Simulation summary

DFT-r2SCAN gives orthorhombic Zr3PdPt2In2Al in #38 a computed energy gap of 0.0 eV.

DFT-HSE06 gives monoclinic Ba2MgAs2 in #14 a computed energy gap of 2.0 eV.

DFT-HSE06 gives monoclinic Ag2TeSeS2 in #9 a computed energy gap of 1.9 eV.

DFT-HSE06 predicts that rhombohedral Nb3MoSeS7 in #160 has a computed energy gap of 0.0 eV.

DFT-r2SCAN gives Au6Al2Sn in C2/m a computed energy gap of 0.0 eV.

Experimentally, AgCuS (room-temperature orthorhombic (beta), Cmc21) has a band gap of 0.9 eV (optical diffuse reflectance). DFT-HSE06 predicts that orthorhombic AgCuS in #70 has a computed energy gap of 1.1 eV.

r²SCAN+U predicts that monoclinic YCrO4 in #14 has a computed energy gap of 0.5 eV.

DFT-r2SCAN predicts that rhombohedral LiTlRu2O8 in #148 has a computed energy gap of 0.0 eV.

DFT-HSE06 gives orthorhombic FrCuO in #63 a computed energy gap of 1.9 eV.

DFT-r2SCAN gives tetragonal TiPd14Ag in #123 a computed energy gap of 0.0 eV.

DFT-HSE06 predicts that triclinic Ag2AsCl5 in #1 has a computed energy gap of 3.0 eV.

GW (G0W0@r²SCAN) gives BaBOF3 in P21/c a computed energy gap of 11.1 eV.

DFT-HSE06 predicts that triclinic LiWCl6 in #1 has a computed energy gap of 1.2 eV.

DFT-r2SCAN gives monoclinic La2YHfP4 in #10 a computed energy gap of 0.0 eV.

DFT-HSE06 predicts that monoclinic Tl2BiFeO6 in #15 has a computed energy gap of 2.4 eV.

DFT-HSE06 predicts that trigonal CaPtIrO6 in #163 has a computed energy gap of 1.4 eV.

r²SCAN+rVV10 gives triclinic C13H14N2O5S in #2 a computed energy gap of 2.7 eV.

DFT-HSE06 gives BaPr2ZnS5 in I4/mcm (remark: 4f levels left out) a computed energy gap of 2.1 eV.

DFT-HSE06 gives triclinic C12H20CoN10O6 in #2 a computed energy gap of 3.8 eV.

r²SCAN+rVV10 predicts that hexagonal LaYH2I4 in #187 has a computed energy gap of 3.0 eV.

GW (G0W0@r²SCAN) predicts that rhombohedral MgC2S2O6F6 in #148 has a computed energy gap of 11.3 eV.

DFT-r2SCAN predicts that hexagonal CaB2O4 in #173 has a computed energy gap of 6.5 eV.

r²SCAN+rVV10 gives tetragonal In2SnS in #122 a computed energy gap of 0.0 eV.

DFT-HSE06 gives triclinic Cr(NH3)3Br3 in #2 a computed energy gap of 3.5 eV.